- HfZr₂S₃Se₃, substitutional As on the S site in a sheet, 1 in 12: DFT-r2SCAN (remark: doubtful) work function 6.33 eV
- CoAg₃Zn₄ [P4/mmm, #123], (110) facet, 8.0 Å film: DFT-r2SCAN work function 4.39 eV
- ZrSe₂ [P6̄m2, #187], atomically thin sheet, 3 layers: DFT (LDA) (remark: doubtful) work function 5.94 eV [experimental value: ZrSe2 (P-3m1): work function = 5.22 eV (single crystal, (001) face, photoemission)]
- IrAuSn₄, slab model of the (101) surface, about 11 Å thick ({111} on the underlying cubic axes), with Pb for the outermost Sn: DFT-PBEsol work function 3.78 eV
- RuCo₂Ni [P6̄m2, #187], (112̄0) facet, 7.7 Å film: DFT-r2SCAN work function 4.28 eV
- VMoN2 [P-6m2], (11-20) surface, 7.0 Å film: HSE12s work function 4.71 eV
- V₂In [I4/mmm, #139], (100) facet, 4.7 Å film: HSE12s work function 3.50 eV
- VSnS₄ [P2₁/c, #14], (001) facet, 9.3 Å film: PBEsol+SOC work function 4.79 eV
- In2Ga2S3Te3, P substituting for S (site 1 of 3) in a sheet, 1 in 6: r2SCAN+SOC (remark: doubtful) work function 5.81 eV
- LuNiAl2 [Cmcm], (001) surface, 6.8 Å film: DFT-r2SCAN work function 4.01 eV
- TiTaMn, slab model of the (110) surface, about 11 Å thick, with V for the outermost Mn: DFT-PBEsol work function 4.82 eV
- ZnAl₃, slab model of the (110) surface, about 8 Å thick ({100} on the underlying cubic axes), with Ga for the outermost Al: DFT-r2SCAN work function 4.59 eV
- AuSn, (110) film, about 15 Å thick: DFT-r2SCAN work function 4.30 eV
- YNiAl₂ [Cmmm, #65], (100) facet, 8.3 Å film: DFT-PBEsol work function 4.16 eV
- Sc₅AsSe₄ [Immm, #71], (100) facet, 5.7 Å film: DFT-HSE06 work function 3.03 eV
- V₄InC₂Sb [P6̄m2, #187], (112̄0) facet, 4.6 Å film: HISS work function 4.25 eV